Compound, Space group, System, expt., Method, Remark, Highest phonon wavenumber at q = 0 (without LO–TO splitting) [cm⁻¹]
Ga6In2Se7S, "P3m1, No. 156", "biaxial ε_∥ = -0.5%, (0001) plane", -, PET-MAD-S 1.6+D3(BJ) (machine-learned potential), without LO-TO splitting, 325
AlZnPSe, "R3m, No. 160", "biaxial ε_∥ = +0.8%, (0001) plane", -, GGA-PBEsol, without LO-TO splitting, 427
Mg2Cu3Ni, "P-3m1, No. 164", -, -, GGA-PBEsol, without LO-TO splitting, 283
Sc2InAlN4, Cmmm, -, -, PET-OMAD-S (machine-learned potential), without LO-TO splitting, 646
magnesium bromide (MgBr2), "R-3m, No. 166", -, -, optPBE-vdW, without LO-TO splitting, 291
Ta2Si, I4/mcm, +2.4% biaxial strain in the (110) plane, -, PET-OMAD-S (machine-learned potential), without LO-TO splitting, 388
MnKSe2, "I-4m2, No. 119", fixed KMnTe2 cell, -, PET-OMat-S (machine-learned potential), without LO-TO splitting, 194
C15b Laves phase SnCu4Mg, -, "biaxial ε_∥ = -1%, (001) plane", -, GGA-PBEsol, without LO-TO splitting, 325
RbVI3, P63/mmc, on the lattice of CsVI3, -, r²SCAN, without LO-TO splitting, 223
In3AlP3Bi, "Cm, No. 8", -, -, r²SCAN, without LO-TO splitting, 392
rhombohedral antimony, "R-3m, No. 166", "biaxial ε_∥ = +1%, (11-20) plane", "unstrained Sb (A7 (Sb-I), R-3m): highest zone-centre phonon 149.8 cm⁻¹ (300 K, Raman spectroscopy)", LDA, without LO-TO splitting, 150
beta-silver aluminate, -, "biaxial ε_∥ = -3.6%, (001) plane", "unstrained AgAlO2 (3-layer polytype, R-3m): highest zone-centre phonon 711 cm⁻¹ (powder, Raman)", GGA-PBEsol, without LO-TO splitting, 848